Calculated properties

Compound	Space group	System	measured	Theory	Remark	Volume per atom [Å^3/atom]
orthorhombic SrSi₆N₈	No. 44	-4.5% uniaxial strain parallel to [001]	unstrained SrSi6N8 (Imm2): volume = 11.64 Å³/atom (diffraction)	PET-OMat-S (machine-learned potential)	-	11.7
fcc Ru	-	-	Ru (P63/mmc): volume = 13.55 Å³/atom (diffraction)	GGA-PBE	-	13.9
orthorhombic PdIrSi₂	No. 31	-	-	r²SCAN	-	14.5
monoclinic Se₃Cl₂	No. 14	-	-	SevenNet-l3i5+D3(BJ) (machine-learned potential)	-	24.8
cubic CuCo	No. 221	-	-	SevenNet-0 (machine-learned potential)	-	11.5
CaGeF4	P4/nmm	-	-	PET-MAD-S 1.6+D3(BJ) (machine-learned potential)	-	13.1
orthorhombic TaTiC	No. 74	biaxially strained by +0.75% in the (001) plane	-	GGA-PBEsol	-	13.2
tetragonal Al₂CuRuNi₂	No. 115	external pressure of 20 GPa	-	GGA-PBEsol	-	13.2
RuCo2IrSi8	R3m	-	-	PET-OMat-S (machine-learned potential)	-	14.2
orthorhombic Al₃B₅N₈	No. 44	-	-	PBE+D3(BJ)	-	10.4
rhombohedral ordered In₀.₅Ga₀.₅P₀.₇₅As₀.₂₅	No. 160	-	-	MACE-MPA-0 (machine-learned potential)	-	24.5
Ti7NiSi8	Cm	+1.6% biaxial strain in the (100) plane	-	GGA-PBEsol	-	14.6
hcp Sn	No. 194	initially HCP	Sn (I41/amd): volume = 27.05 Å³/atom (diffraction)	r²SCAN	-	27.0
trigonal ordered In₀.₅Ga₀.₅As	No. 156	-	-	r²SCAN	-	25.6
trigonal SnTaTiS₆	No. 156	external pressure of 4 GPa	-	vdW-DF-C09	-	18.4
cubic Bi₃Ag	No. 221	-	-	GGA-PBE	-	28.9
CdZnSSe	P3m1	+2% biaxial strain in the (0001) plane	-	GGA-PBE	-	25.3
Nb	Im-3m	-0.75% biaxial strain in the (001) plane	unstrained Nb (Im-3m): volume = 17.98 Å³/atom (diffraction)	GGA-PBEsol	-	17.4
trigonal Zn₂MgO₃	No. 156	-	-	PET-OMat-S+D3(BJ) (machine-learned potential)	-	12.1
marcasite-type RuAs₂	-	-	volume = 16.61 Å³/atom (diffraction)	r2SCAN+rVV10	-	16.8
tetragonal Co₄LuP₄	No. 137	-	-	GGA-PBE	-	12.8
W3MoS2Se6	P3m1	-	-	rev-vdW-DF2	-	20.1
monoclinic Ni₇PdGe₄Si₄	No. 6	-0.8% uniaxial strain parallel to [001]	-	PET-MAD-S 1.6 (machine-learned potential)	-	13.0
cassiterite (SnO₂)	-	+1% uniaxial strain parallel to [001]	unstrained SnO2 (P42/mnm): volume = 11.91 Å³/atom (diffraction)	DFT-LDA	-	12.2
BaSrNiO3	Imm2	at 3 GPa	-	GGA-PBEsol	-	14.8
orthorhombic Zr₂PbBaO₆	No. 25	-	-	SevenNet-0 (machine-learned potential)	-	15.4
tetragonal CaLi₂GeO₄	No. 121	-	volume = 10.89 Å³/atom (diffraction)	GGA-PBE	-	11.3
rhombohedral MoS₂	-	-	volume = 17.73 Å³/atom (diffraction)	PBE+D3(BJ)	-	17.2
orthorhombic PtCoRuSi₆	No. 44	-	-	PET-OMat-S (machine-learned potential)	doubtful: it relaxed to a cell whose proportions differ from the given one's by over 8%	14.5
Cu7Zn	P2/m	-1% uniaxial strain along [100]	-	GFN1-xTB (tight binding)	-	14.6
rhombohedral Ga₅B₂N₇	No. 160	-	-	r²SCAN	-	9.9
Pd2NiPtGe4	Pm	-3% biaxial strain in the (100) plane	-	SevenNet-l3i5 (machine-learned potential)	-	15.7